Computed values

In the lab, Gd2O6W (C2/c) shows a formation enthalpy of -2824 kJ/mol. With DFT-r2SCAN, we obtain for Gd2O6W (P212121, no. 19) a formation enthalpy of -3.24 eV per atom.
With r2SCAN+U, we obtain for FeLa2NaO6 (P21/c, no. 14) a maximum magnetic moment on an individual atom of 2.69 μB, a saturation magnetization of 0.00 T and an E(lowest non-FM order) − E(FM) of -2 meV per magnetic atom.
Calculations on Mo3Sb4Te10Zr3 (R3m, no. 160) with r2SCAN+rVV10 yield a net spin moment of 0.00 Bohr magnetons per atom.
Experimentally, CrO2 (P42/mnm) has a bulk modulus of 235 GPa (powder, high-pressure X-ray diffraction). Calculations on rutile CrO2 (P42/mnm) with r2SCAN+U yield a bulk elastic modulus of 244 GPa.
Calculations on the (301) surface of Ac2InGe2 (P4/mbm) with DFT-PBEsol yield a work function of 3.24 eV.
When Al0.8In0.2N (alloy, P63mc) is measured, the band gap is 4.24 eV (film, along c, 300 K, spectroscopic ellipsometry). With DFT-HSE06, we obtain for Al4InN5 (Cmc21, no. 36) a calculated smallest direct gap of 4.17 eV, a calculated band-gap energy (incl. SOC) of 4.17 eV, a theoretical density of 4.33 g cm⁻³ and an energy relative to competing phases of 39 meV atom⁻¹.
Calculations on LiAg2Zn (Fm-3m) with DFT-r2SCAN yield a net spin moment of 0.00 Bohr magnetons per atom.
Calculations on aluminum metaborate (P63/m, no. 176) with r2SCAN, of the electrons alone, at long wavelengths yield an optical birefringence of 0.128 and an index of refraction of 1.564.
Calculations on As2O6Tl (P-31m, no. 162) (start: PBEsol) with G0W0 from PBEsol yield a Fermi-level renormalisation factor Z from one-shot GW on PBEsol of 0.58, a G0W0 band narrowing at the Fermi level (PBEsol starting point) of -6 % and an occupied bandwidth from G₀W₀ on top of PBEsol of 8.84 eV.
With r2SCAN+rVV10, we obtain for GaRhSe3 (R3m) a bulk elastic modulus of 48 GPa.
Calculations on La3Mg (P63/mmc, no. 194) with DFT-r2SCAN (remark: the magnetic order is undecided) yield a maximum magnetic moment on an individual atom of 0.09 μB, a saturation magnetization of 0.04 T, an abs(P(EF)) of 12 % and an E(lowest non-FM order) − E(FM) of 2 meV per magnetic atom.
With r2SCAN+U, we obtain for CuTiO3 (C2/m) an average volume per atom of 11.7 A^3/atom.